First-principles data

Formula	Space group	Case	measured	Theory	Result
CsNa4Br5	I4mm	-	-	r2SCAN+rVV10	volume 31 Å³/atom
Re2NiOs2	I4/mmm	-	-	a learned potential, on a structure that the potential relaxed and DFT didn't	volume of the MLFF-optimized structure without DFT optimization 13.61 Å³/atom; E_f (MLIP energy and geometry, not DFT-relaxed) 0.134 eV/atom; ΔE_MLIP vs. competing phases (MLIP-relaxed, not DFT-relaxed) 213 meV atom⁻¹
YRe4Al8	I4/mmm	-	-	r2SCAN	mass density 8.30 g/cm³; energy above the convex hull of competing phases 2 meV atom⁻¹; cohesive energy 5.26 eV/atom; N(E_F) 0.32 per eV per atom
LuCdAl	Imma	-	-	r2SCAN	mass density 8.32 g/cm³; cohesive energy 3.33 eV/atom; N(E_F) 0.57 per eV per atom
Zn2PdO3	P2/m	-	-	r2SCAN	total magnetic moment per atom 0.0 Bohr magnetons per atom
L12 HfPt3	Pm-3m	-	-	PBE	total magnetic moment per atom 0.0 Bohr magnetons per atom
OsIrB2	Pmm2	-	-	r2SCAN	total magnetic moment per atom 0.0 Bohr magnetons per atom
cubic double perovskite Ba2CaMoO6	-	-	-	G0W0 from r2SCAN, before the exciton	calculated G₀W₀ quasiparticle gap (excitonic effects neglected) 3.83 eV
Eu2O2S	P-3m1	-	-	r2SCAN+rVV10	enthalpy of formation -2.9 eV/atom
(C2H7N)(C2N2S4)	P1	-	-	r2SCAN+D4	enthalpy of formation 0.1 eV/atom
Na2La2Sb2O	I4/mmm	-	-	r2SCAN+rVV10	enthalpy of formation -1.6 eV/atom
SrReRhSi2	P4/nmm	-	-	r2SCAN	mass density 7.92 g/cm³; cohesive energy 5.43 eV/atom; N(E_F) 0.626 per eV per atom
KNaCo2O4	I-4	-	-	r2SCAN	enthalpy of formation -1.4 eV/atom
Y2Mn2Co15	P63/mmc	-	-	r2SCAN	max. atomic moment 3.44 μ_B; magnetization 1.51 T; modulus of the electron spin polarization P(E_F) 62 %; energy by which FM order is favored over the best competing order 103 meV per magnetic atom
MnSiF6	R-3	-	-	PBE+U	volume 13 Å³/atom
Cs2BaTe2	Ibam	-	-	r2SCAN+rVV10	volume 56 Å³/atom
NaScO2	Fd-3m	-	-	r2SCAN	total magnetic moment per atom 0.0 Bohr magnetons per atom
AgI2	R-3m	-	-	PBE	enthalpy of formation -0.1 eV/atom
BaPd2S4	P2_1/m	-	-	r2SCAN+rVV10	calculated band gap E_g 1.0 eV
tetragonal GeS2	I-42d	-	volume 22.88 Å³/atom (diffraction)	HSEsol	volume 23 Å³/atom
SbAsF8	P1	-	SbAsF8 (P21/m): volume 15.48 Å³/atom (diffraction)	r2SCAN+D4	volume 15 Å³/atom
NaCuTe	Pnma	-	-	HSEsol	calculated band gap E_g 1.6 eV
CdCrO3(SO4)	P-1	-	-	r2SCAN	modulus of rigidity (G) 11.8 GPa; Young's modulus 30.3 GPa
TaCoCuAl4	P4/mmm	-	-	r2SCAN	mass density 6.71 g/cm³; cohesive energy 4.77 eV/atom; N(E_F) 0.27 per eV per atom
CaBe(CO3)F2	Pm	-	-	r2SCAN	enthalpy of formation -2.9 eV/atom
Cr2Co3Ge2	R3m	-	-	r2SCAN	calculated band gap E_g 0.0 eV
NaAuTlAs	Ama2	non-spin-polarized	-	r2SCAN+rVV10	bulk elastic modulus 30 GPa
NaRuIrO6	P312	-	-	HSE06	calculated E_g^dir 1.61 eV; mass density 5.82 g/cm³
LiMnO	I4/mmm	-	-	PBE	max. atomic moment 2.91 μ_B; magnetization 0.00 T; modulus of the electron spin polarization P(E_F) 0.0 %; energy by which FM order is favored over the best competing order -201.8 meV per magnetic atom
CrOsO4	P-421m	-	-	r2SCAN+U	mass density 8.15 g/cm³; energy above the convex hull of competing phases -37 meV atom⁻¹; N(E_F) 0.05 per eV per atom
FeRuO3F2	Amm2	-	-	r2SCAN	total magnetic moment per atom 0.0 Bohr magnetons per atom
Li3PO2F4	I-42m	-	-	HSE06	volume 12 Å³/atom